First-principles data

Calculations on tetragonal AgInSiSe4 in I-4, #82 with G₀W₀@r2SCAN (with r2SCAN's spin-orbit coupling added) yield a calculated smallest direct gap from G0W0 with spin-orbit coupling of 2.46 eV and a calculated direct QP gap minus fundamental QP gap (G_0W_0, SOC included) of 0.00 eV.

With r2SCAN+rVV10, we obtain for the tetragonal PbTb5Te4 (001) surface in I4/m, #87 a work function Φ of 3.2 eV.

With r2SCAN, we obtain for the B19 VPt (111) surface a work function Φ of 4.6 eV.

With r2SCAN+rVV10, we obtain for orthorhombic SiSe2 in Fdd2, #43 (without spin polarization) a volume of 28 Å³/atom. In experiments on SiSe2 (Ibam), the volume is 28.28 Å³/atom (diffraction).

Calculations on Rb2Li2SiO4 in P-1 with r2SCAN yield a volume of 14 Å³/atom.

With G₀W₀@r2SCAN, we obtain for orthorhombic K2AuBi in Cmcm, #63 a quasi-particle gap from single-shot GW of 1.79 eV.

Calculations on the (11-20) surface of NiSn in P63/mmc (no spin) with r2SCAN yield a γ_surf of 1.4 J m⁻².

Calculations on Ag on Ca's site in CaGa2O4 in P21/c with the study of a defect (r2SCAN, against HSE06's band edges) yield a defect formation energy E_f (E_F at midgap, most favorable chemical potentials) of 1.55 eV.